First-principles data

## zincite (ZnO)
TASK results
hole mass (harmonic mean over directions): 0.790 m_e
measured: hole mass = 0.59 m_e (wurtzite)

## ScNi2Pt2Au (Imm2, No. 44)
HSE06 results
density of states within about 0.2 eV of the Fermi level: 0.415 states/eV per atom

## Mg4ZrAg5 (P4/mmm, No. 123), +1% biaxial strain in the (110) plane
HSE06 results
density of states within about 0.2 eV of the Fermi level: 0.354 states/eV per atom

## AsS2 (P63/mmc, No. 194)
HSE12s results
remark: doubtful: it includes the strain energy of another functional's geometry
energy relative to the C2/m structure: 515.4 meV/atom

## VAu4 (C2/m, No. 12), -2.4% biaxial strain in the (001) plane, other dimensions held
PBEsol results
density of states within about 0.4 eV of the Fermi level: 0.748 states/eV per atom
largest spin moment on one atom: 1.886 μB
energy relative to the unstrained cell: 23.88 meV/atom
mean in-plane stress, positive in tension: -10.49 GPa
measured: unstrained VAu4 (I4/m): ordered moment = 1 μB (for V, pulsed-field magnetization)

## La2MnAlO6 (P4/mmm, No. 123)
MACE-MPA-0 (machine-learned potential) results
shear modulus (Hill average): 56.22 GPa
Young's modulus (Hill average): 152.5 GPa
elastic constant C11: 306.5 GPa
elastic constant C12: 92.22 GPa
elastic constant C13: 129.8 GPa
elastic constant C33: 271.5 GPa

## Na2ZnBr4 (Cmmm)
PET-OMat-S (machine-learned potential) results
energy of formation: -1.37 eV/atom

## Rh4Co4Hg4Al3Ga (P-43m), at 3 GPa
PBEsol results
lattice constant a: 6.073 Å
density: 11.87 g/cm³
mean distance to the nearest neighbour: 2.626 Å
shortest distance from Rh to its first shell of neighbours: 2.628 Å
longest distance from Rh to its first shell of neighbours: 2.631 Å
change in volume: -1.559 %

## Sr4Ni3AuIn4 (Pm, No. 6)
r2SCAN results
mean distance from the Au site to its 9 nearest neighbours: 3.096 Å

## CsPCl6 (F-43m)
HSE06 results
remark: doubtful
hole mass (harmonic mean over directions): 3.472 m_e

## Ba3TaSe6 (C2/m, No. 12)
TM results
density of states within about 0.2 eV of the Fermi level: 0.687 states/eV per atom

## ZrMo2SiC4 (P3m1, No. 156), +1% biaxial strain in the (11-20) plane, other dimensions held
PET-OMAD-S (machine-learned potential) results
energy relative to the unstrained cell: 3.174 meV/atom
mean in-plane stress, positive in tension: 3.952 GPa

## CrRu2MoN4 (P3m1, No. 156)
r2SCAN results
lattice constant a: 2.766 Å
lattice constant c: 11.54 Å
density: 8.821 g/cm³
mean distance to the nearest neighbour: 2.047 Å

## TiMnTe4 (P-3m1, No. 164), +3% biaxial strain in the (0001) plane
rev-vdW-DF2 results
energy relative to the unstrained cell: 9.192 meV/atom
mean in-plane stress, positive in tension: 2.070 GPa

## chalcopyrite CuGaS2 (I-42d), -3.6% biaxial strain in the (110) plane, other dimensions held
LDA results
computed smallest direct gap: 1.463 eV
measured: unstrained CuGaS2 (chalcopyrite, I-42d): band gap = 2.5 eV (298 K, direct)

## Ti5Mo4Co (P4/mmm)
SOGGA results
density of states within about 0.2 eV of the Fermi level: 1.307 states/eV per atom
spin polarisation near the Fermi level: -1.79 %
largest spin moment on one atom: 0.484 μB

## C20H14F4O4 (P-1, No. 2)
rVV10 results
volume: 9.8 Å³/atom
measured: volume = 10.13 Å³/atom (203 K, diffraction)

## V8CrMo (C2/m, No. 12)
MACE-MPA-0 (machine-learned potential) results
lowest optical phonon at the zone centre (negative if imaginary): 155.0 cm⁻¹

## FeCo4Ga3 (R-3m, No. 166)
MACE-MPA-0 (machine-learned potential) results
bulk modulus: 189 GPa

## Mg2PdO4 (Cmmm, No. 65)
LDA results
remark: doubtful
mean electron mass: 0.91 m_e

## SnHg2Zn3Te6 (C2)
r2SCAN results
density of states within about 0.4 eV of the Fermi level: 0.245 states/eV per atom

## Pd2TeSeS2 (P1, No. 1), P1 order with 67% unlike pairs
TM results
remark: doubtful: it includes the strain energy of another functional's geometry
energy relative to the P21 order: -7.724 meV/atom

## SrLa3Mg4 (P4/mmm, No. 123)
r2SCAN results
volume: 32.8 Å³/atom

## Sn5Ge2Si3 (R3m, No. 160)
PBEsol results
density of states within about 0.2 eV of the Fermi level: 0.101 states/eV per atom

## Rb2Ge3Te5 (C2/m, No. 12)
vdW-DF-cx results
energy of formation: -0.45 eV/atom

## LiGeBiTe3 (P3m1, No. 156)
PBEsol results
elastic Debye temperature: 201.0 K

## TiAl3-type VPd3
r2SCAN results
remark: not the ground state
density of states within about 0.2 eV of the Fermi level: 0.817 states/eV per atom
mean Fermi velocity: 3.296 10⁵ m/s
spin polarisation near the Fermi level: 43.91 %
largest spin moment on one atom: 1.407 μB

## rhombohedral LaFeO3, -1% uniaxial strain along [11-20]
PBEsol results
net moment: 0.58 μB/atom
measured: unstrained LaFeO3 (orthorhombic perovskite, Pnma): saturation moment per atom = 0.0088 μB (single crystal, in a saturating field, weak ferromagnetic moment of canted antiferromagnet)

## IrGe4 (P3121, No. 152), +1% uniaxial strain along [11-20]
vdW-DF-cx results
density of states within about 0.4 eV of the Fermi level: 0.232 states/eV per atom

## PbTi3O7 (P21/m, No. 11), -3% uniaxial strain along [100]
HSEsol results
computed band gap: 3.22 eV

## Cs4RbKSb2 (P-62m, No. 189)
r2SCAN results
hole mass (harmonic mean over directions): 1.356 m_e

## Rb2MgIBr3 (Immm, No. 71), at 1.5 GPa
PBEsol results
volume: 34.1 Å³/atom